formula  symmetry  system  theory  volume per atom [Å³/atom]  measured
CZGS  Ama2  -  PBEsol  18  -
R-Nb2O5  C2/m  -2% biaxial strain in the (010) plane  r2SCAN  14  unstrained Nb2O5 (C2/m): volume = 14.64 Å³/atom (diffraction)
tetragonal TiRh  -  +3% strain applied along the [001] axis  PBEsol  15  unstrained TiRh (P4/mmm): volume = 14.95 Å³/atom (diffraction)
Sc5PtAg4  P4/mmm  -  PBEsol  19  -
PbZnTe2  I-42d  -  PET-OMAD-S (machine-learned potential)  35  -
HfIr3  Pm-3m  2 GPa  SCAN  15  HfIr3 (Pm-3m) at ambient pressure: volume = 15.23 Å³/atom (diffraction)
SnV2O6  C2/c  -  r2SCAN  11  -
double perovskite Ba2MgMoO6  -  -  r2SCAN  13  -
AlMoIrRh  Pmmm  -  LDA  14  -
CF-type monocalcium aluminate  -  8 GPa  PBEsol  9  CaAl2O4 (P21/c) at ambient pressure: volume = 12.73 Å³/atom (diffraction)
Sc2VAsO8  I-4  -1% strain applied along the [001] axis  r2SCAN  10  -
B2 RuGa  Pm-3m  +1.5% biaxial strain in the (001) plane  SCAN  13  unstrained RuGa (Pm-3m): volume = 13.64 Å³/atom (diffraction)